Gd2GeB2O8 (Pbcn): theory against experiment

Volume: calculated: DFT (r2SCAN) 10.73 Å³/atom | expt.: 10.67 Å³/atom (293 K, diffraction)